| compound | space group | case | theory | remark | result | measured |
|---|---|---|---|---|---|---|
| Pb2TeSe | R-3m | temperature: 300 | r²SCAN+rVV10 | - | LTC in the direction of easiest heat flow at 300 K from the phonon Boltzmann equation at the r2SCAN level 1.26 W m⁻¹ K⁻¹; isotope-pure κph at T = 300 K, averaged over directions (BTE, r2SCAN) 1.17 W m⁻¹ K⁻¹; four-phonon (4ph) share of scattering among the phonons responsible for heat transport at 300 K from the Peierls–Boltzmann equation in r2SCAN 15.5 %; mean free path above which phonons carry half of the heat at 300 K (Boltzmann transport, r²SCAN) 4.2 nm; κL along a at 300 K (BTE, r2SCAN) 1.12 W m⁻¹ K⁻¹; b-axis lattice thermal conductivity at 300 K from the Boltzmann transport equation with r2SCAN 1.12 W m⁻¹ K⁻¹ | PbTe0.5Se0.5 (alloy, Fm-3m): thermal conductivity 0.88 W/(m K) (295 K, less the electrons' part) |
| α-sodium aluminate | - | temperature: 300, grain: 20 | r²SCAN | - | LTC in the direction of easiest heat flow at 300 K from the phonon Boltzmann equation at the r2SCAN level 27.85 W m⁻¹ K⁻¹; isotope-pure κph at T = 300 K, averaged over directions (BTE, r2SCAN) 23.01 W m⁻¹ K⁻¹; four-phonon (4ph) share of scattering among the phonons responsible for heat transport at 300 K from the Peierls–Boltzmann equation in r2SCAN 6.6 %; mean free path above which phonons carry half of the heat at 300 K (Boltzmann transport, r²SCAN) 14.3 nm; κL along a at 300 K (BTE, r2SCAN) 27.85 W m⁻¹ K⁻¹; b-axis lattice thermal conductivity at 300 K from the Boltzmann transport equation with r2SCAN 27.85 W m⁻¹ K⁻¹ | - |
| Zn2SnSiP4 | I-4 | temperature: 300 | r²SCAN+rVV10 | - | LTC in the direction of easiest heat flow at 300 K from the phonon Boltzmann equation at the r2SCAN level 30.39 W m⁻¹ K⁻¹; isotope-pure κph at T = 300 K, averaged over directions (BTE, r2SCAN) 31.28 W m⁻¹ K⁻¹; four-phonon (4ph) share of scattering among the phonons responsible for heat transport at 300 K from the Peierls–Boltzmann equation in r2SCAN 8.0 %; mean free path above which phonons carry half of the heat at 300 K (Boltzmann transport, r²SCAN) 503.6 nm; κL along a at 300 K (BTE, r2SCAN) 30.39 W m⁻¹ K⁻¹; b-axis lattice thermal conductivity at 300 K from the Boltzmann transport equation with r2SCAN 30.39 W m⁻¹ K⁻¹ | - |
| CuHg2AlTe4 | I-4 | temperature: 300 | r²SCAN | - | LTC in the direction of easiest heat flow at 300 K from the phonon Boltzmann equation at the r2SCAN level 1.20 W m⁻¹ K⁻¹; isotope-pure κph at T = 300 K, averaged over directions (BTE, r2SCAN) 1.20 W m⁻¹ K⁻¹; four-phonon contribution to the total scattering rate of heat-carrying phonons at 300 K (r2SCAN) 28 %; mean free path above which phonons carry half of the heat at 300 K (Boltzmann transport, r²SCAN) 97.5 nm; κL along a at 300 K (BTE, r2SCAN) 1.20 W m⁻¹ K⁻¹; b-axis lattice thermal conductivity at 300 K from the Boltzmann transport equation with r2SCAN 1.20 W m⁻¹ K⁻¹ | - |
| AgAlSi2As4 | I-4 | temperature: 300, grain: 50 | r²SCAN | - | LTC in the direction of easiest heat flow at 300 K from the phonon Boltzmann equation at the r2SCAN level 12.12 W m⁻¹ K⁻¹; isotope-pure κph at T = 300 K, averaged over directions (BTE, r2SCAN) 11.37 W m⁻¹ K⁻¹; four-phonon (4ph) share of scattering among the phonons responsible for heat transport at 300 K from the Peierls–Boltzmann equation in r2SCAN 14.1 %; mean free path above which phonons carry half of the heat at 300 K (Boltzmann transport, r²SCAN) 201.2 nm; κL along a at 300 K (BTE, r2SCAN) 12.12 W m⁻¹ K⁻¹; b-axis lattice thermal conductivity at 300 K from the Boltzmann transport equation with r2SCAN 12.12 W m⁻¹ K⁻¹ | - |
| NaLaMn2As2O | P4/nmm | temperature: 300 | r²SCAN | without scattering by spins | LTC in the direction of easiest heat flow at 300 K from the phonon Boltzmann equation at the r2SCAN level 8.26 W m⁻¹ K⁻¹; isotope-pure κph at T = 300 K, averaged over directions (BTE, r2SCAN) 6.14 W m⁻¹ K⁻¹; κL along a at 300 K (BTE, r2SCAN) 8.26 W m⁻¹ K⁻¹; b-axis lattice thermal conductivity at 300 K from the Boltzmann transport equation with r2SCAN 8.26 W m⁻¹ K⁻¹; c-axis phonon thermal conductivity κph at T = 300 K (Boltzmann transport equation, r²SCAN meta-GGA) 1.88 W m⁻¹ K⁻¹ | - |
| gamma-yttrium disilicate | - | temperature: 300 | r²SCAN | - | LTC in the direction of easiest heat flow at 300 K from the phonon Boltzmann equation at the r2SCAN level 6.21 W m⁻¹ K⁻¹; isotope-pure κph at T = 300 K, averaged over directions (BTE, r2SCAN) 5.73 W m⁻¹ K⁻¹; four-phonon (4ph) share of scattering among the phonons responsible for heat transport at 300 K from the Peierls–Boltzmann equation in r2SCAN 13.4 %; mean free path above which phonons carry half of the heat at 300 K (Boltzmann transport, r²SCAN) 35.0 nm; κL along a at 300 K (BTE, r2SCAN) 5.59 W m⁻¹ K⁻¹; b-axis lattice thermal conductivity at 300 K from the Boltzmann transport equation with r2SCAN 5.60 W m⁻¹ K⁻¹ | Y2Si2O7 (C2/m): thermal conductivity 6.3 W/(m K) (polycrystal, 295 K, steady-state thermoreflectance) |
| Al5O3N3 | Pmm2 | - | r²SCAN | - | LTC in the direction of easiest heat flow at 300 K from the phonon Boltzmann equation at the r2SCAN level 142.96 W m⁻¹ K⁻¹ | - |